First-principles data

crystal & space group & system & theory & computed band gap E$_g$ [eV] & lab value \\
\hline
Ta-Pd compound TaPd & P4/nmm, No. 129 & biaxially strained by -1.5% in the (001) plane & PBEsol+SOC & 0.0 & - \\
BaAg$_2$SiS$_2$Te$_2$ & C2, No. 5 & - & HISS+SOC & 2.1 & - \\
L21 TaFe$_2$Al & - & (110) biaxial strain, ε$_∥$ = +2.4%, ε$_⊥$ = 0 & HSE12s & 1.7 & - \\
ZrO2 & P42/nmc & +2% uniaxial strain along [001] & HSE12 & 6.3 & unstrained ZrO2 (tetragonal, P42/nmc): band gap = 5.8 eV \\
SrPtO3 & Imma & -2% biaxial strain in the (100) plane & HSE & 1.3 & - \\
K-Li-Bi compound KLi$_2$Bi & Pmmn, No. 59 & - & LDA & 0.2 & - \\
InGaSSe$_2$ & Cc, No. 9 & - & HSE12s & 2.2 & - \\
strontium indium tantalum oxide Sr$_2$InTaO$_6$ & C2/m, No. 12 & - & r²SCAN & 4.6 & Sr2InTaO6 (P21/c): band gap = 3.84 eV (powder, diffuse reflectance) \\